Simulation summary

optB86b-vdW run on tetragonal FeTe [P4/nmm, #129] finished: a-axis lattice constant = 3.702 Å, lattice constant c = 6.419 Å [measured: a = 3.822, c = 6.281 Å (tetragonal, polycrystal, 300 K, XRD Rietveld refinement)]
vdW-DF2 run on K2Ca(CO3)2 [R-3m] finished: a-axis lattice constant = 5.463 Å, lattice constant c = 18.322 Å [measured: a = 5.387, c = 18.16 Å (diffraction)]
DFT-PBEsol run on CePt [Cmcm] finished: a-axis lattice constant = 3.796 Å, cell length b = 10.933 Å, lattice constant c = 4.339 Å [measured: a = 3.884, b = 10.845, c = 4.516 Å (diffraction, on the paper's own axes)]
AM05 run on beta-CdTeO3 finished: a-axis lattice constant = 7.473 Å, cell length b = 14.457 Å, lattice constant c = 11.099 Å [measured: a = 7.458, b = 14.522, c = 11.046 Å (293 K, diffraction, on the paper's own axes)]
r2SCAN+D4 run on PtTe [R-3m, #166] finished: a-axis lattice constant = 3.968 Å, lattice constant c = 20.269 Å [measured: a = 3.963, c = 19.983 Å (ZrCl type, monoclinic structure described in idealised rhombohedral symmetry, hexagonal axes)]
DFT-r2SCAN run on BaEr2CuO5 [Pnma] finished: a-axis lattice constant = 12.057 Å, cell length b = 5.615 Å, lattice constant c = 7.076 Å [measured: a = 12.12, b = 5.613, c = 7.093 Å (diffraction, on the paper's own axes)]
DFT-PBEsol run on BiSbTeSe2 [R3m, #160] finished: a-axis lattice constant = 4.157 Å, lattice constant c = 29.015 Å [measured: a = 4.16, c = 29.41 Å (powder XRD of crushed crystals)]
PBE+D3 run on Ca2InNbO6 [P21/c] finished: a-axis lattice constant = 5.516 Å, cell length b = 5.736 Å, lattice constant c = 9.673 Å, crystallographic angle β = 124.94 °